{"compound": "CsCl-type rhodium aluminide", "method": "GGA-PBEsol", "density of states within about 0.2 eV of the Fermi energy [states/eV per atom]": 0.266, "average Fermi velocity [10⁵ m/s]": 5.736, "melting point [K]": 2638, "observed": "melting point = 2333 K (phase-diagram study by thermal analysis)"}
{"compound": "Ga3AlN2AsP", "space_group": "Cm", "system": "+1.5% biaxial strain in the (010) plane, other dimensions held", "method": "vdW-DF-cx", "density of states within about 0.2 eV of the Fermi energy [states/eV per atom]": 0.089}
{"compound": "Co₂PtNiSi₄", "space_group": "Pm", "method": "vdW-DF-C09", "density of states within about 0.2 eV of the Fermi energy [states/eV per atom]": 0.315}
{"compound": "elemental selenium (Se)", "space_group": "C2/m", "system": "pressure: 1 GPa", "method": "DFT-LDA", "remark": "doubtful", "density of states within about 0.2 eV of the Fermi energy [states/eV per atom]": 0.158}
{"compound": "AlBNAs", "space_group": "Pmm2", "system": "same cell size and shape as AlBNP", "method": "LAK", "density of states within about 0.2 eV of the Fermi energy [states/eV per atom]": 0.158, "average Fermi velocity [10⁵ m/s]": 9.102}
{"compound": "IrNiGeSi", "space_group": "Pmc21", "method": "GGA-PBEsol", "density of states within about 0.2 eV of the Fermi energy [states/eV per atom]": 0.320}
{"compound": "gamma-titanium monoaluminide", "system": "pressure: 6 GPa", "method": "r2SCAN meta-GGA", "density of states within about 0.2 eV of the Fermi energy [states/eV per atom]": 0.778, "average Fermi velocity [10⁵ m/s]": 4.167, "free-carrier plasma energy averaged over all directions [eV]": 5.128, "intraband plasma frequency ωp (E ∥ ab) [eV]": 5.315, "c-axis Drude plasma frequency [eV]": 4.732, "⟨ρλ⟩ (orientational average) [10⁻¹⁶ Ω m²]": 8.865}
{"compound": "YTiGe", "space_group": "P4/nmm", "system": "under biaxial strain of +2.4% in the (001) plane", "method": "rSCAN", "density of states within about 0.2 eV of the Fermi energy [states/eV per atom]": 0.930}
{"compound": "AgCuAl", "space_group": "Imm2", "system": "pressure: 1.5 GPa", "method": "SCAN", "density of states within about 0.2 eV of the Fermi energy [states/eV per atom]": 0.213, "average Fermi velocity [10⁵ m/s]": 11.44}
{"compound": "Pt₂GeSi", "space_group": "Pmn2₁", "method": "GGA-PBE", "density of states within about 0.2 eV of the Fermi energy [states/eV per atom]": 0.229}
{"compound": "Y₂RhZn", "space_group": "P4/mmm", "system": "under biaxial strain of -3% in the (001) plane", "method": "WC", "density of states within about 0.2 eV of the Fermi energy [states/eV per atom]": 0.669, "direction-averaged in-plane stress σip (positive for tension) [GPa]": -4.000}
{"compound": "Co2Ag", "space_group": "I4/mcm", "system": "on the lattice of Co2Cu", "method": "GGA-PBEsol", "density of states within about 0.2 eV of the Fermi energy [states/eV per atom]": 0.972, "spin polarization ratio near the Fermi energy [%]": -69.40, "maximum local spin moment [μ_B]": 1.589}